* NbCuCs2Se4 (space group Fddd): r2SCAN+D4 ΔH_f -1.1 eV atom⁻¹
* cubic spinel Cr2CdO4: HSEsol ΔH_f -2.1 eV atom⁻¹
* cotunnite-type ThS2: rev-vdW-DF2 ΔH_f -2.1 eV atom⁻¹ [experiment: formation enthalpy -627 kJ/mol (orthorhombic)]
* Cu2Mg (space group Fd-3m): r2SCANh ΔH_f -0.1 eV atom⁻¹ [experiment: formation enthalpy -33.55 kJ/mol (calorimetry)]
* Mn5Si3-type Zr5Si3 (space group P6_3/mcm): OFR2 ΔH_f -0.8 eV atom⁻¹ [experiment: formation enthalpy -147 kcal/mol (hexagonal)]
* C40 NbSi2: MS2 ΔH_f -0.4 eV atom⁻¹ [experiment: formation enthalpy -0.4636 eV/atom]
* ThS (space group Fm-3m): MACE-MPA-0 (a learned potential that was trained on PBE), at its own relaxed structure and not DFT's ΔH_f -1.8 eV atom⁻¹ [experiment: formation enthalpy -100 kcal/mol (298 K)]
* Fe2BP3O12 (space group P6_3/m): rVV10 ΔH_f -2.0 eV atom⁻¹
* Ti2Sm2O5S2 (space group I4/mmm): PBE ΔH_f -2.9 eV atom⁻¹
* CsCl-type AuCs: r2SCAN ΔH_f -0.4 eV atom⁻¹
* CdCs2Ge3Se8 (space group P2_12_12_1): PBE0 ΔH_f -0.7 eV atom⁻¹
* InCsCl3 (space group I4/m): r2SCAN ΔH_f -1.7 eV atom⁻¹